Calculated properties

trigonal Fe4AlGe [P3m1], double counting: fixed, bands: pbesol, kelvin: 600; PBEsol+DMFT at 600 K with a fixed double counting, paramagnetic; calculated paramagnetic-phase band gap from dynamical mean-field theory: 0.0 eV; largest persistent on-site moment along one axis in the paramagnetic DMFT solution: 2.39 μB; largest instantaneous local magnetic moment along one axis from DMFT: 2.65 μB
pyrochlore Y2Ti2O7, (1 1 1) face; r²SCAN; E_surf: 1.26 J m⁻²
orthorhombic Ba3Fe2O6 [Cmce], double counting: following, bands: pbesol, kelvin: 600; PBEsol+DMFT at 600 K; magnetic-ion contribution to the states at the poorer edge of that gap: 39 %
orthorhombic Fe5Co [Cmmm]; r²SCAN; maximum atomic magnetic moment μ_max: 2.89 μB; magnetization: 2.53 T; absolute value of the spin polarization at EF: 53 %; magnetic energy difference ΔE = E_other − EFM (lowest-energy other order): 123 meV per magnetic atom
C40 VSi2; r²SCAN+rVV10; mean atomic volume: 12.4 Å³ per atom; vs experiment: volume 12.82 Å³/atom (diffraction)
RbNaPbO3 [Cmcm]; r²SCAN+rVV10; magnetic moment per atom: 0.00 μB/atom
Ni3Sb [Pmmn], (001) surface, no spin; GGA-PBEsol; workfunction: 4.68 eV
rhombohedral LiNO3 [R-3c]; DD-r²SCANH; bandgap difference (lowest direct − fundamental, DD-r2SCANH): 0.41 eV
monoclinic LaBi2O4Br [P2_1/c], (1 0 0) face; r²SCAN; ionisation energy: 6.64 eV
GeSiTe3 [P-31m]; r²SCAN+rVV10; enthalpy of formation: -0.07 eV atom⁻¹
L12 Ni3Cu, (1 1 0) face; r²SCAN; E_surf: 2.33 J m⁻²
orthorhombic RbN2 [Immm], (0 1 0) face; r²SCAN; workfunction: 1.16 eV